DFT results

Q: What does optB86b-vdW give for BiSbTe2 (space group P3m1, no. 156)?
A: The magnetic moment per atom is 0.00 Bohr magnetons per atom.

Q: What does r²SCAN give for Co7Pd (space group P-6m2)?
A: The magnetic moment per atom is 1.64 Bohr magnetons per atom.

Q: What does r²SCAN give for Ba4MgSi2N6 (space group Fddd, no. 70)?
A: The magnetic moment per atom is 0.00 Bohr magnetons per atom.

Q: What does r²SCAN give for lanthanum zirconate pyrochlore?
A: The magnetic moment per atom is 0.00 Bohr magnetons per atom.

Q: What does r2SCAN+rVV10 give for Sb16Se21S3 (space group P-1)?
A: The magnetic moment per atom is 0.00 Bohr magnetons per atom.

Q: What does HSE06 give for Sr2SnS5 (space group P21212, no. 18)?
A: The magnetic moment per atom is 0.00 Bohr magnetons per atom.

Task: estimate the r2SCAN0 result for calcium hafnate (CaHfO3) (space group R3c, no. 161).
Answer: magnetic moment per atom 0.00 Bohr magnetons per atom

Task: estimate the r²SCAN result for YAG (Y3Al5O12) (space group Ia-3d).
Answer: magnetic moment per atom 0.00 Bohr magnetons per atom

Q: What does r²SCAN give for MgNi3Si2 (space group P63/mmc, no. 194)?
A: The magnetic moment per atom is 0.00 Bohr magnetons per atom.

Q: What does r2SCAN+U give for AgFe(SeO4)2 (space group C2/m)?
A: The magnetic moment per atom is 0.00 Bohr magnetons per atom.

Task: estimate the r²SCAN result for Hf3Co2Si3 (space group Cmcm, no. 63) (remark: the magnetic order is undecided).
Answer: magnetic moment per atom 0.16 Bohr magnetons per atom

Task: estimate the r²SCAN result for LiIrF5 (space group C2/c, no. 15).
Answer: magnetic moment per atom 0.00 Bohr magnetons per atom

Q: What does r²SCAN give for ScAl2CON (space group R-3m, no. 166)?
A: The magnetic moment per atom is 0.00 Bohr magnetons per atom.

Q: What does PBEsol give for Y3Ni3Ga8 (space group Cm)?
A: The magnetic moment per atom is 0.00 Bohr magnetons per atom.

Q: What does r²SCAN give for TiRh2Cu (space group P4/mmm, no. 123)?
A: The magnetic moment per atom is 0.00 Bohr magnetons per atom.

Q: What does r²SCAN give for ordered ZnGeAs1.5P0.5 (space group C2, no. 5)?
A: The magnetic moment per atom is 0.00 Bohr magnetons per atom.

Task: estimate the r²SCAN result for Sr2Au6Ga3 (space group R-3c, no. 167).
Answer: magnetic moment per atom 0.00 Bohr magnetons per atom

Q: What does r²SCAN give for Ca4N2BrF (space group Pm, no. 6)?
A: The magnetic moment per atom is 0.00 Bohr magnetons per atom.

Task: estimate the r²SCAN result for Ba2NiZn (space group R3m, no. 160).
Answer: magnetic moment per atom 0.00 Bohr magnetons per atom

Task: estimate the r²SCAN result for Nb8Mn (space group I4/mmm, no. 139).
Answer: magnetic moment per atom 0.17 Bohr magnetons per atom

Q: What does HSE06+D3 give for ordered CuGaTe1.5Se0.5 (space group C2, no. 5)?
A: The magnetic moment per atom is 0.00 Bohr magnetons per atom.

Task: estimate the r2SCAN+rVV10 result for Cs2LiSb (space group Cmcm, no. 63).
Answer: magnetic moment per atom 0.00 Bohr magnetons per atom

Q: What does r²SCAN give for YZrGa (space group I4/mmm, no. 139) (remark: the magnetic order is undecided)?
A: The magnetic moment per atom is 0.01 Bohr magnetons per atom.

Task: estimate the r²SCAN result for ScTaC (space group Pmmn, no. 59).
Answer: magnetic moment per atom 0.00 Bohr magnetons per atom

Q: What does r²SCAN give for LaNiGe3 (space group I4mm, no. 107)?
A: The magnetic moment per atom is 0.00 Bohr magnetons per atom.

Task: estimate the HSEsol result for K2MgSiSe4 (space group C2, no. 5).
Answer: magnetic moment per atom 0.00 Bohr magnetons per atom

Task: estimate the r²SCAN result for zinc-blende CdSe (space group F-43m).
Answer: magnetic moment per atom 0.00 Bohr magnetons per atom

Q: What does r²SCAN give for La3Rh2In3 (space group C2/m)?
A: The magnetic moment per atom is 0.00 Bohr magnetons per atom.

Task: estimate the HSE06 result for Ca3FeRhO6 (space group R-3c, no. 167) (remark: the magnetic order is undecided).
Answer: magnetic moment per atom 0.00 Bohr magnetons per atom

Q: What does r²SCAN give for Ruddlesden-Popper Sr3Fe2O7 (remark: the magnetic order is undecided)?
A: The magnetic moment per atom is 0.00 Bohr magnetons per atom.

As measured, NdFe2Ge2 (I4/mmm) has a saturation moment per atom of 0.64 μB (in a saturating field, along c, 2 K, SQUID magnetisation at 55 kOe).
Task: estimate the r²SCAN result for NdFe2Ge2 (space group I4/mmm, no. 139) (remark: 4f moments left out).
Answer: magnetic moment per atom 1.07 Bohr magnetons per atom

As measured, TmFe4B (P6/mmm) has a saturation moment per atom of 0.193 μB (CeCo4B type, 4.2 K).
Q: What does r²SCAN give for TmFe4B (space group P6/mmm) (remark: 4f moments left out)?
A: The magnetic moment per atom is 1.39 Bohr magnetons per atom.